Simulation summary

r2SCAN run on orthorhombic Ca₂CdSb₂ (Cmc2₁) finished: mean atomic volume = 30.0 Å³/atom [measured: Ca2CdSb2 (Pnma): volume = 29.25 Å³/atom (120 K, diffraction)]
PBEsol run on monoclinic Ca₃Hg₂P₄ (C2/m) finished: mean atomic volume = 21.4 Å³/atom
r2SCAN run on rhombohedral LuTlPo₂ (R-3m) finished: mean atomic volume = 36.1 Å³/atom
r2SCAN run on cubic Cu₃Ge (Pm-3m) finished: mean atomic volume = 12.4 Å³/atom
PBEsol run on Pd4CdGa (P1) finished: mean atomic volume = 15.2 Å³/atom
PET-MAD-S 1.6 (machine-learned potential) run on Ba2Rh (P-3m1) finished: mean atomic volume = 40.5 Å³/atom
PET-OMat-S (machine-learned potential) run on tetragonal CaCoNiSi₂ (I-4m2) finished: mean atomic volume = 15.1 Å³/atom
PBEsol run on trigonal CdGeTeO₆ (P312) finished: mean atomic volume = 12.0 Å³/atom
rVV10 run on monoclinic SnPt₂S₂Se₄ (C2/m) finished: mean atomic volume = 22.5 Å³/atom
r2SCAN run on monoclinic Ba₂SrCaSe₂S₂ (P2/m) finished: mean atomic volume = 30.8 Å³/atom
HSE06 run on monoclinic BaZrWN₄ (P2₁/m) finished: mean atomic volume = 17.0 Å³/atom
PET-OMat-S (machine-learned potential) run on monoclinic PdAuAg₄ (C2/m) finished: mean atomic volume = 17.3 Å³/atom
r2SCAN+rVV10 run on ScNbFeSiGe (Cm) finished: mean atomic volume = 15.5 Å³/atom
PBEsol run on BaSrCaAg3O6 (Cm) finished: mean atomic volume = 14.8 Å³/atom
PBEsol run on monoclinic VFe₂Pd₄Pt₂ (C2/m) (remark: doubtful) finished: mean atomic volume = 13.8 Å³/atom
r2SCAN run on hexagonal CrRh₂ (P6₃/mmc) finished: mean atomic volume = 13.0 Å³/atom
r2SCAN run on rhombohedral Ir₄As₄TeSe₃ (R3) finished: mean atomic volume = 18.4 Å³/atom
r2SCAN run on orthorhombic Si₃Ge₅ (Amm2) finished: mean atomic volume = 22.9 Å³/atom
PET-OMat-S (machine-learned potential) run on orthorhombic CaPdAs (Amm2) finished: mean atomic volume = 21.5 Å³/atom
rMS-RPBEl run on monoclinic HfZr₂TiS₆O₂ (C2) finished: mean atomic volume = 23.0 Å³/atom
TM run on tetragonal MoAl (P4/nmm) finished: mean atomic volume = 15.1 Å³/atom
r2SCAN+D3(BJ) run on monoclinic HfZrTiTe₆ (Cm) finished: mean atomic volume = 29.4 Å³/atom
PBEsol run on TaRh4 (I4/mmm) finished: mean atomic volume = 14.3 Å³/atom
PBEsol run on tetragonal Li₂O (P4₂/mnm) finished: mean atomic volume = 9.4 Å³/atom [measured: Li2O (Fm-3m): volume = 8.18 Å³/atom (diffraction)]